Computed values

Al₂ScSi (I4̄m2) / PBEsol / bulk modulus B0 97 GPa
Sr5Se4Te (I4/m) / r²SCAN / calculated band gap 2.53 eV
ordered Na₀.₅Li₀.₅AuPbTe₂ (P2) / r²SCAN / effective mass of electrons 0.24 m₀
ordered Hg₀.₆Zn₀.₄Se (R3m) / HISS+SOC / calculated minimum direct band gap 0.592 eV
ordered Sr₀.₅Ca₀.₅YAu₂Zn₂ (C2/m), (001) in-plane biaxial strain of +2.4%, no out-of-plane cell relaxation / r²SCAN / lowest zone-center optical phonon frequency (negative if imaginary) 42.84 cm-1
PbSSe₄Zn₄ (R3m) / PBEsol / volume per atom 24.1 Å3/atom
cesium lead triiodide (CsPbI₃) (R3̄c) / PET-MAD-S 1.6 (machine-learned potential) / volume per atom 49.6 Å3/atom [experiment: CsPbI3 (Pnma): volume = 47.46 Å³/atom (295 K, diffraction)]
Cu₂K₂S₄Th (C2/m) / r²SCAN (remark: without LO-TO splitting) / highest optical phonon frequency at Γ 310 cm-1
Hf3TiN (Pm-3m) / WC / average DOS within approximately ±0.2 eV of the Fermi level 0.984 states/eV per atom
NiSiZn₂ (P6₃/mmc) / MACE-MPA-0 (machine-learned potential) (remark: without LO-TO splitting) / highest optical phonon frequency at Γ 322 cm-1
M'-LuTaO4 (P2/c), +2.4% biaxial strain in the (100) plane / r²SCAN / ΔE vs. the undeformed cell 8.652 meV per atom / mean in-plane normal stress in the tension-positive convention 3.873 GPa
AsLuNbO₈Y (I4̄m2) / PBEsol / lowest zone-center optical phonon frequency (negative if imaginary) 76.26 cm-1 / direction-averaged optical dielectric constant 3.920 / n_avg (long-wavelength limit, mean over directions) 1.980 / birefringence (ne − no) 0.183
Ge₅Sn (P3m1) / r²SCAN / average DOS within approximately ±0.2 eV of the Fermi level 0.033 states/eV per atom
ordered Al₀.₅In₀.₂₅Ga₀.₂₅P₀.₂₅Sb₀.₇₅ (Amm2) / vdW-DF2 (remark: without LO-TO splitting) / highest optical phonon frequency at Γ 308 cm-1
AgCu₂Ga (P4/mmm) / PBEsol / average DOS within approximately ±0.2 eV of the Fermi level 0.292 states/eV per atom / average band velocity magnitude at EF 10.68 10⁵ m/s / G_VRH 36.00 GPa / polycrystalline Young's modulus (Hill) 99.20 GPa / elastic stiffness constant C11 173.5 GPa / elastic stiffness constant C12 99.47 GPa
COTaV (P6̄m2) / r²SCAN / crystallographic density Dx 9.231 g/cm3 / average nearest-neighbor distance ⟨dNN⟩ 2.053 Å / unit-cell edge length a 3.556 Å / c-axis lattice parameter 4.270 Å / avg. NN distance at the O site (5 neighbors) 2.086 Å